[r²SCAN+D3(BJ)] PtNO2F6 (Cmmm) (remark: doubtful: two programs disagree under rVV10): length of lattice vector a = 6.661 Å
[PBEsol] SrAuF5 (P-1) (remark: doubtful): directional harmonic mean hole mass ⟨1/mh*⟩⁻¹ = 1.344 m0
[CHGNet 0.3.0 (machine-learned potential)] VPbO2 (R-3m), +1% uniaxial strain parallel to [1-100]: volume per atom = 15 Å³/atom
[LC-ωPBE] ordered GaP0.25As0.75 (P-43m): calculated VBM–CBM gap = 6.0 eV [measured: GaP0.25As0.75 (alloy, F-43m): band gap = 1.72 eV (film, photoluminescence)]
[LDA] MnFeNiGa (F-43m), at p = 5 GPa: calculated VBM–CBM gap = 0.0 eV
[PET-OMat-S (machine-learned potential)] Rb2NaTeH (P4/mmm): elastic constant C44 = 13.93 GPa, Voigt-Reuss-Hill Poisson ratio ν_VRH = 0.237, longitudinal wave speed cL in a polycrystal = 2.933 km/s, aggregate shear-wave velocity VS = 1.722 km/s, elastic Debye temperature θD = 178.7 K
[HSE06] BeHgZn2S4 (I-42m): length of lattice vector a = 5.445 Å, cell parameter along the c axis = 10.54 Å, ρ_calc = 4.979 g/cm³, mean nearest-neighbour distance = 2.230 Å
[TPSS] RhAl3 (Pmmn): E_form = -0.6 eV atom⁻¹
[PBEsol] InGaBSb3 (Cc): minimum optical phonon frequency ω_min at the Γ point (imaginary modes negative) = 44.52 cm^-1
[PBEsol] Ca4RuN4 (P-1): minimum optical phonon frequency ω_min at the Γ point (imaginary modes negative) = 123.7 cm^-1
[r2SCAN] rhombohedral perovskite potassium niobium oxide: volume per atom = 13 Å³/atom [measured: KNbO3 (P4mm): volume = 12.98 Å³/atom (diffraction)]
[MACE-MPA-0 (machine-learned potential)] Pt2Cu2AsPS4 (Cm): minimum optical phonon frequency ω_min at the Γ point (imaginary modes negative) = 76.86 cm^-1
[PBEsol] Y2AsO2 (I4/mmm) (remark: without LO-TO splitting): highest-frequency Γ mode without LO–TO splitting = 567 cm^-1
[PBEsol] ordered Mg0.5Zn0.5O (P4/mmm): calculated VBM–CBM gap = 1.6 eV [measured: Mg0.5Zn0.5O (alloy): band gap = 4.5 eV (film)]
[OFR2] ordered YAs0.75Sb0.25 (Cmmm): E_form = -1.6 eV atom⁻¹
[WC] BaCaMg (I4mm) (remark: doubtful: it relaxed to a cell whose proportions differ from the given one's by over 8%): minimum optical phonon frequency ω_min at the Γ point (imaginary modes negative) = 102.6 cm^-1
[r2SCAN] ordered Cd0.4Zn0.6Se0.6Te0.4 (R3m), biaxially strained by +1% in the (11-20) plane: E_strained − E_unstrained = 1.603 meV atom⁻¹, average of the two in-plane principal stresses (tension taken as positive) = 0.930 GPa
[PBEsol] MoCoRh5In (Pmmm): volume per atom = 14 Å³/atom
[AM05] Sr2BiBr2 (I4/mmm) (remark: doubtful: it includes the strain energy of another functional's geometry): E_form = -1.3 eV atom⁻¹
[r2SCAN] Cs2VOF5 (I4mm): minimum optical phonon frequency ω_min at the Γ point (imaginary modes negative) = 61.25 cm^-1, average ε∞ = 2.271, mean long-wavelength refractive index = 1.507, signed birefringence (nε − nω) = 0.030
[MS-PBEl] Sr3Ga2SnPb (Imm2): E_form = -0.6 eV atom⁻¹
[PBEsol] AlB3P2As2 (P3m1), (0001) biaxial strain, ε∥ = +2%, ε⊥ = 0: D(E) averaged from about 0.2 eV below to about 0.2 eV above EF = 0.150 states/eV per atom, E_strained − E_unstrained = 8.364 meV atom⁻¹, average of the two in-plane principal stresses (tension taken as positive) = 4.934 GPa
[r2SCAN] ordered In0.8Ga0.2P0.4Sb0.6 (R3m), biaxially strained by +2.4% in the (0001) plane: length of lattice vector a = 4.497 Å, cell parameter along the c axis = 53.27 Å, ρ_calc = 5.107 g/cm³, mean nearest-neighbour distance = 2.657 Å, minimum first-shell coordination distance d_min of P = 2.560 Å, maximum first-shell bond length around phosphorus = 2.693 Å
[r²SCAN+SOC] FePd2Cu (P4/mmm): total magnetic moment per atom = 0.9 μ_B/atom
[PBEsol] CsLi2Sb (R-3m) (remark: without LO-TO splitting): highest-frequency Γ mode without LO–TO splitting = 387 cm^-1
[HSE06] Nb6VAl (Pm-3): D(E) averaged from about 0.2 eV below to about 0.2 eV above EF = 0.745 states/eV per atom
[r2SCAN] Mg2CdN2 (C2/m): ρ_calc = 4.326 g/cm³, mean nearest-neighbour distance = 2.076 Å, length of lattice vector a = 11.39 Å, b-axis length = 3.865 Å, cell parameter along the c axis = 7.657 Å, lattice parameter β (conventional cell) = 120.5 deg
[HSE06] RhSbO4 (Cmmm) (remark: doubtful): calculated Eg (direct) = 1.307 eV
[PET-OMat-S (machine-learned potential)] ordered In0.5Al0.5P0.75As0.25 (R3m), constrained to the In2Ga2P3As lattice (remark: without LO-TO splitting): highest-frequency Γ mode without LO–TO splitting = 421 cm^-1
[MACE-MPA-0 (machine-learned potential)] Zr2VN3 (Immm): shear modulus (VRH average) = 113.3 GPa, E_Hill = 290.8 GPa, Voigt-Reuss-Hill Poisson ratio ν_VRH = 0.283, longitudinal wave speed cL in a polycrystal = 7.443 km/s, aggregate shear-wave velocity VS = 4.096 km/s, elastic Debye temperature θD = 606.0 K
[HSE06] Ru2ZnAl3 (Cmmm) (remark: without LO-TO splitting): highest-frequency Γ mode without LO–TO splitting = 367 cm^-1
[PBEsol] SnGe3 (R-3m), +1% uniaxial strain along [11-20]: D(E) averaged from about 0.2 eV below to about 0.2 eV above EF = 0.061 states/eV per atom, E_strained − E_unstrained = 0.693 meV atom⁻¹, uniaxial stress (tension positive) = 0.875 GPa